First-principles data

## AuAl in P213, no. 198
EAM (force field) results
V/N: 17.5 A^3/atom

## Ti2AuAg in Pmma
DFT (r2SCAN) results
V/N: 16.8 A^3/atom

## Ba6MgPbO2 in Fm-3m, no. 225
DFT (PBEsol) results
V/N: 32.3 A^3/atom

## C2N2O6S2 in C2/c, no. 15, under 4.5 GPa pressure
r2SCAN+D3(BJ)-ATM results
V/N: 10.9 A^3/atom

## InScN2 in P-3m1, no. 164, ordered P-3m1 structure with 50% unlike-atom pairs
hybrid DFT (HSE06) results
V/N: 14.0 A^3/atom

## ScMnPt2 in P4/mmm, no. 123, -1.2% (001) biaxial strain
DFT (PBEsol) results
V/N: 15.2 A^3/atom

## LaCuSTe in R-3m, no. 166
PET-OMat-S (machine-learned potential) results
V/N: 26.0 A^3/atom
lab value: LaCuSTe (P21/c): volume 23.46 Å³/atom (153 K, diffraction)

## Sc3FeS6 in R-3, spins ferromagnetic
DFT (PBEsol) results
V/N: 18.9 A^3/atom

## MgVN2 in R-3m, no. 166, magnetic ordering: ferromagnetic
DFT (r2SCAN) results
remark: doubtful
V/N: 9.2 A^3/atom

## Si9C7 in P3m1, no. 156
r2SCAN+rVV10 results
remark: doubtful: the cell's symmetry or starting geometry may have kept it from a lower structure
V/N: 11.3 A^3/atom

## ZnInF6 in R-3, +1.2% uniaxial strain along [0001]
PET-OMAD-S (machine-learned potential) results
V/N: 13.7 A^3/atom

## thortveitite (Sc2Si2O7) in C2/m
LAK results
V/N: 11.7 A^3/atom
lab value: volume 11.47 Å³/atom (diffraction)